Computed values

| crystal | space group | case | expt. | functional | remark | result |
|---|---|---|---|---|---|---|
| MnWO4 | P2/c | - | - | DFT-HSE06 | - | calculated minimum vertical gap between the valence and conduction bands 3.26 eV |
| B₃As₂O₆F₃ | R-3c, #167 | - | - | DFT-HSE06 | - | calculated minimum vertical gap between the valence and conduction bands 6.59 eV; calculated energy gap including spin-orbit interaction 6.57 eV; mass density 2.36 g/cc; formation energy with respect to competing phases 41 meV per atom |
| Cs₂Hf₂O₅ | C2/m, #12 | - | - | r²SCAN+rVV10 | - | calculated minimum vertical gap between the valence and conduction bands 4.53 eV |
| Rb₃TlCu₂Nb₂O₂Te₆ | P2₁, #4 | - | - | DFT-HSE06 | - | calculated minimum vertical gap between the valence and conduction bands 1.98 eV; calculated energy gap including spin-orbit interaction 1.88 eV |
| KGa₂TiSbO₈ | P4₂/m, #84 | - | - | DFT-HSE06 | - | calculated minimum vertical gap between the valence and conduction bands 4.05 eV |
| MgZn₄S₅ | Imm2, #44 | - | - | DFT-HSE06 | - | calculated minimum vertical gap between the valence and conduction bands 3.31 eV |
| SmN | Fm-3m, #225 | spin polarization neglected | SmN (rock salt, Fm-3m): smallest direct gap 1.0 eV (film, 300 K, optical reflection and transmission) | DFT-r2SCAN | 4f levels left out | calculated minimum vertical gap between the valence and conduction bands 0.37 eV |
| Y₄MnS₇ | Cm, #8 | - | - | DFT-HSE06 | - | calculated minimum vertical gap between the valence and conduction bands 1.98 eV; calculated energy gap including spin-orbit interaction 1.79 eV |
| CuZn2ScO4 | P-3m1 | - | - | DFT-HSE06 | - | calculated minimum vertical gap between the valence and conduction bands 3.49 eV |
| LaCu₃Se₃ | Pnma, #62 | - | - | HSE06+D3 | - | calculated minimum vertical gap between the valence and conduction bands 1.60 eV; calculated energy gap including spin-orbit interaction 1.43 eV; mass density 7.14 g/cc; formation energy with respect to competing phases -3 meV per atom |
| Cd₂SnGeP₄ | I-4, #82 | - | - | DFT-HSE06 | - | calculated minimum vertical gap between the valence and conduction bands 1.40 eV |
| SrMg₂Te₃ | Pnma, #62 | - | - | DFT-HSE06 | - | calculated minimum vertical gap between the valence and conduction bands 2.39 eV; calculated energy gap including spin-orbit interaction 2.09 eV |
| LiNbO3-type ZnSnO3 | R3c | - | band gap 3.4 eV | r²SCANh | - | calculated minimum vertical gap between the valence and conduction bands 3.00 eV; calculated energy gap including spin-orbit interaction 2.99 eV; mass density 6.93 g/cc; formation energy with respect to competing phases 32 meV per atom |
| KCuCO₃ | C2/m, #12 | - | - | DFT-HSE06 | - | calculated minimum vertical gap between the valence and conduction bands 3.32 eV |
| GeSi₈C₉ | P3m1, #156 | - | - | r²SCAN+rVV10 | - | calculated minimum vertical gap between the valence and conduction bands 3.72 eV |
| BaCaO2 | Pnma | - | - | r²SCAN0 | - | calculated minimum vertical gap between the valence and conduction bands 5.27 eV; mass density 4.99 g/cc; formation energy with respect to competing phases 65 meV per atom |